DFT results

Crystal & Symmetry & Functional & Result & lab value \\
\hline
Pd2Pt2Cu5 & P-1 & DFT (r2SCAN) & interband ε2 (3 eV) 11; interband ε2 (5 eV) 5.4 & - \\
Ag3TaS4 & P-43m & r2SCAN+rVV10 & gap slope with pressure 41.2 meV/GPa; calculated gap slope with log volume -1.07 eV; calculated least direct gap slope with log volume 0.73 eV; hydrostatic bulk modulus 26.0 GPa & - \\
BiAlO3 & R-3 & r2SCAN+rVV10 & mean Bader charge (Bi) 1.79 e; mean Bader charge (Al) 2.59 e; mean Bader charge (O) -1.46 e & - \\
ScMg$_2$Pd$_2$ & C2/m, No. 12 & DFT (r2SCAN) & reflectance (450 nm) 46 %; reflectance (550 nm) 56 %; reflectance (633 nm) 64 %; reflectance (650 nm) 65 % & - \\
PbSe$_3$ & Pnma, No. 62 & r2SCAN+rVV10 & interband ε2 (0.5 eV) 3.6; interband ε2 (0.75 eV) 4.3; interband ε2 (1 eV) 7.8; interband ε2 (1.25 eV) 6.8; interband ε2 (1.5 eV) 5.8; interband ε2 (2 eV) 10 & - \\
Ti$_2$Zn$_2$C & R$\bar{3}$m, No. 166 & DFT (r2SCAN) & formation energy -0.47 eV per atom & - \\
Sr2CaPd & Pnma & DFT (r2SCAN) & elastic constant (C44) 5.1 GPa; elastic constant (C55) 15.4 GPa; elastic constant (C66) 13.0 GPa & - \\
SrCa$_2$Sn$_9$ & P4/mmm, No. 123 & DFT (r2SCAN) & field gradient Vzz (Sr) 0.75 ×10²¹ V/m²; field gradient's asymmetry (Sr) 0.00; quadrupole coupling size (Sr) 5.54 MHz; highest NQR line (Sr) 0.923 MHz; field gradient Vzz (Ca) -0.17 ×10²¹ V/m²; field gradient's asymmetry (Ca) 0.00 & - \\
HfNb2Au & P4mm & DFT (r2SCAN) & electrons per atom (filled shells, Hf 5d) 3.0; band centre from the Fermi level (filled shells, Hf 5d) -2.04 eV; electrons per atom (filled shells, Nb 4d) 4.3; band centre from the Fermi level (filled shells, Nb 4d) -1.68 eV; electrons per atom (filled shells, Au 5d) 9.5; band centre from the Fermi level (filled shells, Au 5d) -5.39 eV & - \\
La$_2$Ni$_3$ZnAs$_4$ & P$\bar{4}$m2, No. 115 & DFT (r2SCAN) & resistivity times mean free path along worst axis 33.2 ×10⁻¹⁶ Ω m² & - \\
Mn$_3$Au$_{11}$ & C2/m, No. 12 & DFT (r2SCAN) & largest spin moment within a sphere 4.31 μB & - \\
La2GeS & I41/amd & r2SCAN+rVV10 & bulk modulus 69 GPa & - \\
YbAgGe & P-62m & DFT (r2SCAN) & volume 20.6 Å³ per atom & volume 19.81 Å³/atom (diffraction) \\
Ag$_2$PuF$_6$ & Immm, No. 71 & DFT (r2SCAN) & nearest neighbours (Pu–F) 2.21 Å; nearest neighbours (Ag–F) 2.51 Å & - \\
LaMnInSe$_3$ & Pnma, No. 62 & r2SCAN+rVV10 & quadrupole coupling size (Mn) 29.4 MHz; highest NQR line (Mn) 8.31 MHz; field gradient Vzz (In) -3.56 ×10²¹ V/m²; field gradient's asymmetry (In) 0.11; quadrupole coupling size (In) 66.4 MHz; highest NQR line (In) 11.1 MHz & - \\
PaAmO$_4$ & P4/mmm, No. 123 & DFT (r2SCAN) & distance to the next valence band of its spin 0.07 eV & - \\
LaZrS$_3$ & Pnma, No. 62 & DFT (r2SCAN) & electrons per atom (filled shells, La 5d) 1.7; electrons per atom (filled shells, La 4f) 0.2; band centre from the Fermi level (filled shells, La 4f) -2.88 eV; electrons per atom (filled shells, Zr 4d) 2.8; electrons per atom (filled shells, S 3p) 4.6; band centre from the Fermi level (filled shells, S 3p) -4.27 eV & - \\
AgAu$_5$ & Cm, No. 8 & DFT (r2SCAN) & states at the Fermi level 0.28 per eV per atom & - \\
CaYRu2Si2 & P4mm & DFT (r2SCAN) & unscreened plasma energy of free electrons 2.84 eV; least unscreened plasma energy over polarisations 2.18 eV; lowest plasmon 16.75 eV; sunlight absorbed by an opaque piece 52 %; daylight through a 10 nm film 30 %; width of hyperbolic range 0.00 eV & - \\
LaAuS$_2$ & C2/m, No. 12 & r2SCAN+rVV10 & energy above hull 141 meV/atom; cohesive energy 5.05 eV/atom; density 6.05 g/cm³; formation energy with spin-orbit coupling -1.486 eV/atom & - \\
beta-barium metaphosphate & - & hybrid DFT (HSE06) & calculated least direct gap 7.39 eV; calculated band gap with spin-orbit coupling 7.39 eV & - \\
Ca$_2$Ir$_3$Zn & R$\bar{3}$m, No. 166 & DFT (r2SCAN) & states at the Fermi level 0.65 per eV per atom & - \\
NaRaBS$_3$ & C2/m, No. 12 & DFT (r2SCAN) & electron density of states mass 1.7 m_e; effective density of conduction states at 300 K 5.7e+19 per cm³; distance to the next conduction band 0.28 eV; hole mass 1.3 m_e; hole density of states mass 2.0 m_e; effective density of valence states at 300 K 7.2e+19 per cm³ & - \\
Hg$_4$OF$_6$ & P6$_3$mc, No. 186 & DFT (r2SCAN) & bulk modulus 97 GPa & - \\
Sr$_3$MgIr$_8$ & R3m, No. 160 & DFT (r2SCAN) & width of hyperbolic range 0.00 eV; mean interband ε2 from 800 to 2500 nm 56 & - \\
Cs$_2$SeBr$_4$Cl$_2$ & I4/mmm, No. 139 & r2SCAN+rVV10 shifted to the HSE06 gap & refractive index at 589 nm (across c) 2.54; refractive index at 589 nm (along c) 2.21 & - \\
Mg$_4$Au$_5$Bi & P4/mmm, No. 123 & DFT (r2SCAN) & nearest neighbours (Mg–Au) 2.78 Å; nearest neighbours (Au–Bi) 3.26 Å & - \\
Ta4FeAl & P4/mcc & DFT (r2SCAN) & nearest neighbours (Al–Al) 2.51 Å; nearest neighbours (Fe–Fe) 2.51 Å; nearest neighbours (Ta–Fe) 2.59 Å & - \\
Ba$_6$Si$_2$O & P2$_1$/c, No. 14 & DFT (r2SCAN) & formation energy -0.86 eV per atom & - \\
La$_2$AuAl$_6$Si$_4$ & R$\bar{3}$m, No. 166 & DFT (r2SCAN) & states at the Fermi level 0.27 per eV per atom & - \\
double perovskite LiLa$_2$IrO$_6$ & - & hybrid DFT (HSE06) & calculated band gap 1.59 eV & - \\
silver vanadium phosphorus oxide (Ag$_2$VO$_2$(PO$_4$)) & C2/m, No. 12 & r2SCAN with spin–orbit coupling & valence spin splitting 0.00 meV; valence spin splitting coefficient α 0.00 eV Å; conduction spin splitting 0.00 meV; conduction spin splitting coefficient α 0.00 eV Å & - \\